Computed values

| Crystal | Space group | System | experiment | Method | Result |
|---|---|---|---|---|---|
| Sr₄Li₃AgTe₄F₄ | I4̄2m | ε_[110] = -2%, uniaxial | - | r²SCAN | mean transverse strain 0.564 % |
| Ba₂MnMoO₆ | Fm3̄m | under an applied pressure of 10 GPa | Ba2MnMoO6 (cubic rock-salt-ordered double perovskite, Fm-3m) at ambient pressure: ordered moment 4.04 μB (powder, for Mn, neutron diffraction) | SCAN | density of states within about 0.2 eV of the Fermi level 0.230 states/eV per atom; spin polarisation near the Fermi level 15.32 %; largest spin moment on one atom 4.294 μB |
| In₂PbC | P6₃/mmc | - | - | HISS | bulk modulus 71 GPa |
| Cs₂HgSe₂ | C2/m | (001) biaxial strain, ε = +2.4% | unstrained Cs2HgSe2 (Pbam): optical gap 2.9 eV (powder, diffuse reflectance onset) | GGA-PBEsol | calculated band gap 1.57 eV |
| ZrNiGa | P6₃/mmc | - | - | optB88-vdW | energy of formation -0.58 eV per atom |
| Bi₆In₂N | Fm3̄m | - | - | HSE | calculated band gap 0.00 eV |
| HgZnSe₂ | Cm | ε_[112̄0] = +0.75%, uniaxial | - | PET-MAD-S 1.6 (machine-learned potential) | energy relative to the unstrained cell 0.214 meV/atom; uniaxial stress, positive in tension 0.358 GPa |
| MnGa2Se4 | I-4 | +0.5% uniaxial strain along [001] | unstrained MnGa2Se4 (I-4): ordered moment 4.8 μB (for Mn, neutron powder diffraction at 4.2 and 3 K) | TPSS | largest spin moment on one atom 4.294 μB; energy relative to the unstrained cell 0.058 meV/atom; uniaxial stress, positive in tension 0.149 GPa |